Calculated properties

Ti12SnSb3(101) surface (Pmmm) was studied in r²SCAN, where its specific surface energy equals 1.6 J/m2.
Ag8Cd4Si4Te7Se8S (P1) was studied in G0W0 with spin-orbit coupling, where its calculated band gap equals 1.3 eV.
Mg3CdSe4 (P-43m) was studied in an optimally tuned hybrid (PBE-based), where its tuned short-range Fock exchange fraction α equals 39.4 % and its spread of the WF selected for tuning equals 2.63 Å².
Within r²SCAN+rVV10, CdSe(10-11) surface (P63mc) (remark: may be polar) is found to have a specific surface energy of 0.7 J/m2.
Within r²SCAN+rVV10, the (01-15) surface of CuPt-ordered InGaP2 (R3m) (remark: may be polar) is found to have a specific surface energy of 1.1 J/m2.
Bi4GeS7 (P-3m1) was studied in G0W0 with spin-orbit coupling, where its calculated band gap equals 0.7 eV.
Within r²SCAN+rVV10, MgHg3Se4(100) surface (P-43m) is found to have a specific surface energy of 0.3 J/m2.
GaAsSe (Pbam) was studied in r²SCAN+rVV10, where its ΔHf equals -0.5 eV per atom.
BaCu2Te2 (Pnma) was studied in the study of doping limits (r²SCAN, against HSE06's band edges), where its n-type Fermi-level limit below EC equals 1.10 eV and its VBM-referenced Fermi energy at the hole-doping limit equals -0.56 eV.
Within HSE, Ag2MgGeS4 (Pc) is found to have a calculated smallest valence-to-conduction band separation at the same k-point of 2.59 eV and a calculated energy gap including spin-orbit interaction of 2.58 eV.
Hf3TaC4(110) surface (P4/mmm) was studied in r²SCAN (remark: on (110), O next to Hf, H to C and Hf), where its r2SCAN activation energy for dissociation of adsorbed H2O equals 0.27 eV and its r2SCAN TS energy for H2O dissociation relative to the gas-phase molecule and clean surface equals -0.489 eV.
Within r²SCAN, Tb2PdAl4Ge2(001) surface (I4/mmm) is found to have a WF of 2.8 eV.
La16RuO16Se3S8 (Cm) was studied in r²SCAN, where its ρ equals 5.63 g/cc, its energy relative to competing phases equals 126 meV/atom and its cohesive energy per atom equals 6.38 eV per atom.
Within RPBE, Ti2ZnN(10-10) surface (P63/mmc) is found to have a RPBE adsorption energy of O of -2.46 eV.
Measurements on ScNiSn (Pnma) find a volume of 18.03 Å³/atom (diffraction). Within r²SCAN, ScNiSn (Pnma) is found to have a V/N of 18 Å^3/atom.
K2ZnSb(SH)S3 (P-1) was studied in derived from HSE06, and from the study of self-trapping (r²SCAN, with the carrier's self-interaction removed), with any spin-orbit correction, where its calculated energy gap, corrected for any spin-orbit coupling, minus the depth of the self-trapped hole (STH) state measured from the VBM equals 2.73 eV.